First-principles data

| Crystal | Symmetry | Functional | Volume [Å³ per atom] | experiment |
|---|---|---|---|---|
| Be2Gd2GeO7 | #113 | DFT-r2SCAN | 11 | volume 11.29 Å³/atom (diffraction) |
| Sn4FeMn | #140 | DFT-r2SCAN | 21 | - |
| Na2Nb3Cl9 | C2/m | DFT-r2SCAN | 24 | - |
| Ru2Ca2B2C | #12 | DFT-r2SCAN | 16 | - |
| Au6Pd6Ca | #71 | DFT-r2SCAN | 18 | - |
| CeKCsF6 | #163 | DFT-r2SCAN | 24 | - |
| Co6MoTa | #25 | DFT-r2SCAN | 12 | - |
| Ag2Pd | #139 | DFT-r2SCAN | 16 | - |
| NbSbO4 | #8 | DFT-r2SCAN | 15 | NbSbO4 (Pna21): volume 13.47 Å³/atom (diffraction) |
| Ga2AgCa8 | #12 | DFT-r2SCAN | 31 | - |
| Al2Au4Sr3 | #12 | DFT-r2SCAN | 25 | - |
| Ca3MoN4 | Pmn21 | DFT-r2SCAN | 16 | - |